We ran r2SCAN on monoclinic Nb9Te16Se2 in Cm, #8 (dopant pair: middle) and found that its unit-cell parameter a is 15.12 Å, its cell length b is 11.02 Å, its c-axis length is 9.562 Å and its shortest Se–Se distance is 3.765 Å. When a Mg_Mn center in L10 MnAl (substituted fraction x = 1/16) is calculated with r2SCAN, the unit-cell parameter a is 2.724 Å, the c-axis length is 3.706 Å, the average distance from the dopant site to its 12 nearest neighbors is 2.750 Å and the atomic volume change ΔΩ/Ω_0 is 2.515 %. We ran r2SCAN on an Ag_Zn center (site 2 of 2) in β-ZnP2 (substituted fraction x = 1/16) and found that its unit-cell parameter a is 8.887 Å, its cell length b is 7.279 Å, its c-axis length is 7.481 Å, its average distance from the dopant site to its 4 nearest neighbors is 2.462 Å and its atomic volume change ΔΩ/Ω_0 is 0.427 %. We ran r2SCAN on Pb substituting for Sn in Cu10Sn3 in P63/m (1 in 6) and found that its unit-cell parameter a is 7.291 Å, its c-axis length is 7.902 Å, its average distance from the dopant site to its 13 nearest neighbors is 2.827 Å and its atomic volume change ΔΩ/Ω_0 is 1.124 %. We ran r2SCAN on cuprite (Cu2O) and found that its unit-cell parameter a is 4.258 Å. As measured, Cu2O (Pn-3m) has a = 4.27 Å (cubic, 300 K). When an In_Cd center in trigonal CsKCd2Sb2 in P-3m1, #164 (substituted fraction x = 1/8) is calculated with r2SCAN, the unit-cell parameter a is 4.880 Å, the c-axis length is 11.10 Å, the average distance from the dopant site to its 3 nearest neighbors is 2.885 Å and the atomic volume change ΔΩ/Ω_0 is 1.351 %. We ran r2SCAN on cubic Pd2AgZn in Fm-3m, #225 and found that its unit-cell parameter a is 6.219 Å. When a Cl_O center in tetragonal Sc2Ti2Sn2O in I4/mmm, #139 (substituted fraction x = 1/5) is calculated with r2SCAN, the unit-cell parameter a is 4.201 Å, the c-axis length is 15.01 Å, the average distance from the dopant site to its 4 nearest neighbors is 2.310 Å and the atomic volume change ΔΩ/Ω_0 is 2.974 %. When a Ta_Pt center in A15 Nb3Pt in Pm-3n, #223 (substituted fraction x = 1/8) is calculated with r2SCAN, the unit-cell parameter a is 5.185 Å, the average distance from the dopant site to its 12 nearest neighbors is 2.902 Å and the atomic volume change ΔΩ/Ω_0 is 0.828 %. When orthorhombic CoPt2Ni in Pmm2, #25 is calculated with r2SCAN, the unit-cell parameter a is 2.668 Å, the cell length b is 3.730 Å, the c-axis length is 5.338 Å, the crystal density is 15.87 g/cm^3, the average distance from each atom to its closest neighbor is 2.527 Å and the min. internuclear distance is 2.524 Å. When cubic USb in Fm-3m, #225 is calculated with PBEsol, the unit-cell parameter a is 6.092 Å, the crystal density is 10.57 g/cm^3, the average distance from each atom to its closest neighbor is 3.046 Å and the min. internuclear distance is 3.046 Å. Experimentally, USb (Fm-3m) has a = 6.19 Å (NaCl type, x-ray diffraction) and a density of 9.98 g/cm³ (NaCl type). We ran r2SCAN+rVV10 on a Hf_Ta center (site 2 of 2) in 6R-TaSe2 (doped with 12.5% hafnium) and found that its unit-cell parameter a is 3.496 Å, its c-axis length is 38.09 Å, its average distance from the dopant site to its 6 nearest neighbors is 2.651 Å and its atomic volume change ΔΩ/Ω_0 is 1.902 %. We ran HSE06 on a Cl_O center (next to 1 Ge and 2 Ti) in orthorhombic TiGeO4 in Pmmm, #47 (substituted fraction x = 1/24) and found that its unit-cell parameter a is 2.918 Å, its cell length b is 6.368 Å, its c-axis length is 6.557 Å, its average distance from the dopant site to its 3 nearest neighbors is 2.280 Å and its atomic volume change ΔΩ/Ω_0 is 3.424 %. When a Sn_In center in tetragonal PaRu2In in I4/mmm, #139 (biaxial ε_∥ = -0.8% on (001), 12.5% Sn) is calculated with PBEsol, the unit-cell parameter a is 4.630 Å, the c-axis length is 6.741 Å, the average distance from the dopant site to its 8 nearest neighbors is 2.835 Å and the atomic volume change ΔΩ/Ω_0 is 0.581 %. We ran HSE06 on monoclinic Cd4S3Te in Cm, #8 and found that its unit-cell parameter a is 15.80 Å, its cell length b is 4.289 Å, its c-axis length is 7.407 Å, its crystal density is 5.037 g/cm^3, its average distance from each atom to its closest neighbor is 2.588 Å and its conventional-cell β is 117.8 °. We ran HSE06 on rhombohedral Cs5AuAs2 in R-3m, #166 and found that its unit-cell parameter a is 6.282 Å, its c-axis length is 28.72 Å, its crystal density is 5.133 g/cm^3, its average distance from each atom to its closest neighbor is 3.287 Å and its min. internuclear distance is 2.509 Å. When a slab model of the (110) surface of TiNbO4 (thickness ≈ 7 Å, indexed as {100} in the underlying tetragonal cell) is calculated with PBEsol, the unit-cell parameter a is 5.956 Å, the cell length b is 9.435 Å, the average distance from each atom to its closest neighbor is 1.894 Å and the out-of-plane distance between the outermost atoms is 6.677 Å. When Sb substituting for P in rock-salt InP in Fm-3m (1 in 16) is calculated with r2SCAN, the unit-cell parameter a is 5.534 Å, the average distance from the dopant site to its 6 nearest neighbors is 2.915 Å and the atomic volume change ΔΩ/Ω_0 is 2.298 %. We ran r2SCAN on hexagonal Hf3GeN2 in P63/mmc, #194 and found that its unit-cell parameter a is 3.183 Å and its c-axis length is 19.03 Å. When a B_C center in rock-salt NbC in Fm-3m, #225 (substituted fraction x = 1/16) is calculated with PBEsol, the unit-cell parameter a is 4.456 Å, the average distance from the dopant site to its 6 nearest neighbors is 2.251 Å and the atomic volume change ΔΩ/Ω_0 is 0.515 %. We ran r2SCAN on monoclinic LaAuS2 in Pc, #7 and found that its unit-cell parameter a is 4.494 Å, its cell length b is 9.184 Å and its c-axis length is 7.093 Å. When a Pt_Ag center in rhombohedral Ca2AgO6I in R3, #146 (substituted fraction x = 1/4) is calculated with PBEsol, the unit-cell parameter a is 5.759 Å, the c-axis length is 15.05 Å, the average distance from the dopant site to its 3 nearest neighbors is 2.071 Å and the atomic volume change ΔΩ/Ω_0 is -0.963 %. We ran r2SCAN on a Ge_P center (site 1 of 2) in orthorhombic Ga5P3Sb2 in Imm2, #44 (substituted fraction x = 1/9) and found that its unit-cell parameter a is 4.013 Å, its cell length b is 20.38 Å, its c-axis length is 5.751 Å, its average distance from the dopant site to its 4 nearest neighbors is 2.419 Å and its atomic volume change ΔΩ/Ω_0 is 0.662 %. We ran PBEsol on a S_P center in orthorhombic Ag2PO4 in Fddd, #70 (substituted fraction x = 1/6) and found that its unit-cell parameter a is 5.327 Å, its cell length b is 11.63 Å, its c-axis length is 11.86 Å, its average distance from the dopant site to its 4 nearest neighbors is 1.492 Å and its atomic volume change ΔΩ/Ω_0 is 0.097 %. We ran PBEsol on hexagonal NdCuSi in P63/mmc, #194 and found that its unit-cell parameter a is 4.129 Å, its c-axis length is 7.923 Å, its crystal density is 6.695 g/cm^3, its average distance from each atom to its closest neighbor is 2.623 Å and its min. internuclear distance is 2.384 Å. Experimentally, it has a = 4.21, c = 7.829 Å (polycrystal, 295 K, powder X-ray diffraction). When trigonal Nb3TiC2Ge2 in P3m1, #156 is calculated with r2SCAN, the unit-cell parameter a is 3.200 Å and the c-axis length is 12.71 Å. When a Bi_Pt center in 1T-PtS2 (substituted fraction x = 1/9) is calculated with r2SCAN+rVV10, the unit-cell parameter a is 3.576 Å, the c-axis length is 5.332 Å, the average distance from the dopant site to its 6 nearest neighbors is 2.674 Å and the atomic volume change ΔΩ/Ω_0 is 5.529 %. We ran PBEsol on a Pb_In center in monoclinic In2V2O7 in C2/m, #12 (doped with 12.5% lead) and found that its unit-cell parameter a is 6.391 Å, its cell length b is 9.197 Å, its c-axis length is 5.145 Å, its average distance from the dopant site to its 6 nearest neighbors is 2.419 Å and its atomic volume change ΔΩ/Ω_0 is 1.829 %. When a Ru_Nb center in fergusonite LaNbO4 in C2/c, #15 (doped with 12.5% ruthenium) is calculated with r2SCAN, the unit-cell parameter a is 7.322 Å, the cell length b is 11.54 Å, the c-axis length is 5.192 Å, the average distance from the dopant site to its 4 nearest neighbors is 1.856 Å and the atomic volume change ΔΩ/Ω_0 is -0.765 %. When Nb substituting for Ti (next to 2 As, 3 Ga and 10 Ti) in Ti10Ga3As3 in P-62m (1 in 20) is calculated with r2SCAN, the unit-cell parameter a is 7.552 Å, the c-axis length is 5.185 Å, the average distance from the dopant site to its 15 nearest neighbors is 3.036 Å and the atomic volume change ΔΩ/Ω_0 is 0.126 %. When a P_As center (next to 3 Hf and 3 Mn) in trigonal MnHfAs2 in P-3m1, #164 (substituted fraction x = 1/16) is calculated with r2SCAN, the unit-cell parameter a is 3.748 Å, the c-axis length is 12.41 Å, the average distance from the dopant site to its 6 nearest neighbors is 2.621 Å and the atomic volume change ΔΩ/Ω_0 is -0.652 %. We ran r2SCAN on monoclinic Hf6N5 in C2/m, #12 and found that its unit-cell parameter a is 5.550 Å, its cell length b is 9.580 Å, its c-axis length is 5.540 Å, its crystal density is 13.66 g/cm^3, its average distance from each atom to its closest neighbor is 2.225 Å and its conventional-cell β is 109.7 °.